Computed values

1. InAl3N4 in P3m1, (11-20) surface, 6.4 Å film: LDA electron affinity 4.23 eV
2. matlockite-type SrFBr, (100) surface plane, 8.4 Å thick layer: HSE06@PBE electron affinity 1.37 eV
3. orthorhombic Cd2ZnSeTe2 in #44, (010) surface plane, 10.9 Å thick layer: r2SCAN electron affinity 3.95 eV
4. zinc-blende GaP in F-43m, (110) surface, 9.6 Å film: PW91 electron affinity 4.32 eV [measured: electron affinity = 3.74 eV ((110) face, photoemission ionisation energy less the band gap)]
5. ilmenite NaSbO3 in R-3, (11-20) surface, 8.0 Å film: PBEsol electron affinity 4.93 eV
6. monoclinic diarsenic tritelluride in #12, sheet, 2 ML: HSE06 electron affinity 4.16 eV
7. YNbO4 in P2/c, (001) surface, 10.5 Å film: LDA electron affinity 3.91 eV
8. alpha-quartz germanium(IV) oxide in #154, (0001) surface plane, 7.6 Å thick layer: optB88-vdW electron affinity 5.86 eV
9. NaTiAsCl in R3m, (11-20) surface, 7.0 Å film: PBE electron affinity 3.12 eV
10. orthorhombic MgSiN2 in Pna21, (010) surface, 13.0 Å film: PBE electron affinity 2.52 eV
11. Sc4AlN5 in I4/m, (110) surface, 19.6 Å film: PBEsol electron affinity 3.13 eV
12. SnPt2S2Te2Se2, sheet: LDA electron affinity 4.48 eV
13. CuPt-ordered Ga2PAs in #160, (11-20) surface plane, 6.0 Å thick layer: WC electron affinity 4.87 eV
14. monoclinic Bi2Sb2Se3Te3 in #8, sheet, number of layers: 1: HSE06@PBE (remark: doubtful) electron affinity 4.50 eV
15. Sn4SSe7 in Pm, sheet, 2 layers: HSE06 (remark: doubtful) electron affinity 5.18 eV
16. rock-salt CsBr in Fm-3m, (001) surface, 14.4 Å film: revPBE+D3(BJ) electron affinity 1.07 eV
17. trigonal Al3NPAs in #156, (11-20) surface plane, 7.3 Å thick layer: WC electron affinity 4.02 eV
18. CuPt-ordered GaInAs2, (11-20) surface plane, 6.2 Å thick layer: optB88-vdW electron affinity 4.72 eV
19. Mo3Se2S4, sheet: HSE06 electron affinity 4.03 eV
20. rhombohedral In2GaAl2P5 in #160, (11-20) surface plane, 8.0 Å thick layer: PBEsol electron affinity 4.20 eV
21. muriate of potash, (001) surface plane, 6.2 Å thick layer: PBE0@PBE electron affinity 0.72 eV [measured: KCl (Fm-3m): electron affinity = 0.4 eV]
22. wurtzite AlAs in P63mc, (11-20) surface, 6.0 Å film: PBE+D3(BJ)-ATM electron affinity 4.44 eV [measured: AlAs (F-43m): electron affinity = 3.5 eV (300 K)]
23. 2H-SiGe, (10-10) surface plane, H-passivated thin film, t = 6.8 Å: HSE06@PBE electron affinity 3.22 eV
24. rock-salt caesium iodide, (001) surface plane, 11.5 Å thick layer: PBEsol electron affinity 1.53 eV [measured: CsI (Pm-3m): electron affinity = 0.1 eV]
25. trigonal InGaS2 in #164, sheet, 2 ML: PBE+D3(BJ) electron affinity 4.66 eV
26. Sn2GeS2Se4, sheet: PBEsol (remark: doubtful) electron affinity 5.39 eV
27. anhydrite (anhydrous calcium sulfate) in #63, (100) surface plane, 10.5 Å thick layer: PBEsol+D3(BJ) electron affinity 1.72 eV
28. orthorhombic SnGeO4 in #31, (100) surface plane, 9.2 Å thick layer: PBE electron affinity 6.10 eV
29. zirconium(IV) silicate, (001) film, thickness of about 13 Å, with substitution of the outermost O by Se: r2SCAN+D3(BJ)-ATM electron affinity 4.29 eV
30. In3GaSe3S in Cm, sheet, 2 layers: PBE+D3(BJ) (remark: doubtful) electron affinity 4.34 eV
31. tetragonal YPbPS in #123, (110) surface plane, 5.7 Å thick layer: PBEsol electron affinity 3.04 eV
32. monoclinic SnSSe in #12, sheet, number of layers: 1: rev-vdW-DF2 electron affinity 5.51 eV